compound; symmetry; system; functional; atomic volume [Å^3/atom]; lab value
Na2YAgIBr5; #1; -; MACE-MPA-0 (machine-learned potential); 35; -
M-YTaO4; #15; -; r²SCAN; 12; YTaO4 (P2/c): volume 12.21 Å³/atom (diffraction)
PdCu2Sn4; #166; -; r²SCAN; 20; -
KNaMgTe2; I-4m2; -; r²SCAN; 34; -
GaAlN2; P-4m2; +0.8% biaxial strain in the (001) plane; HSE06; 11; -
double perovskite Cs2NaInBr6; -; -; PBEsol; 34; -
CdCuOS; P4/nmm; +0.75% biaxial strain in the (100) plane; r²SCAN+SOC; 16; -
ordered YCuGe0.5Sn0.5; #156; -; r²SCAN; 20; -